Calculated properties

| crystal | symmetry | functional | remark | V/N [Å3/atom] | experiment |
|---|---|---|---|---|---|
| SnSiTe3 | P-31m | r2SCAN+rVV10 | - | 31.4 | - |
| Zr$_{2}$CuGe$_{4}$ | Cmcm | PET-OMat-S (machine-learned potential) | - | 17.5 | - |
| La$_{2}$GeI$_{2}$ | P$\bar{3}$m1 | MACE-MPA-0+D3(BJ) (machine-learned potential) | - | 36.2 | volume = 37.29 Å³/atom (diffraction) |
| PtAgBi$_{6}$ | R$\bar{3}$ | DFT (PBEsol) | - | 27.7 | - |
| Pd5Au | C2/m | r2SCAN meta-GGA | - | 15.3 | - |
| Nb2WSe4S2 | Cm | r2SCAN+D3(BJ) | - | 20.9 | - |
| AgTaO$_{3}$ | Pm$\bar{3}$m | HSE06 hybrid DFT | - | 12.4 | AgTaO3 (R3c): volume = 12.10 Å³/atom (diffraction) |
| Zr$_{4}$Pt$_{2}$Pd$_{2}$Al$_{3}$Ga | Imm2 | DFT (PBEsol) | - | 16.8 | - |
| Ti2W10AlCu3 | Fmm2 | HSE06 hybrid DFT | - | 15.0 | - |
| Hf$_{2}$Te$_{3}$Se$_{3}$ | Pm | HSE06+D3(BJ) | - | 24.8 | - |
| HfTiNi$_{2}$ | R$\bar{3}$m | r2SCAN+rVV10 | - | 14.8 | - |
| FrYS$_{2}$ | R$\bar{3}$m | r2SCAN meta-GGA | - | 30.0 | - |
| Cs$_{2}$NaTiCl$_{6}$ | Fm$\bar{3}$m | PET-OMat-S (machine-learned potential) | - | 29.4 | - |
| SrMgPdGe$_{2}$ | I$\bar{4}$m2 | r2SCAN meta-GGA | - | 20.8 | - |
| MgZn$_{3}$La$_{4}$Sn$_{4}$ | C2/m | DFT (PBEsol) | doubtful: it relaxed to a cell whose proportions differ from the given one's by over 8% | 25.9 | - |
| Y$_{4}$BiTe$_{3}$ | I4/mmm | MACE-MPA-0 (machine-learned potential) | - | 30.1 | - |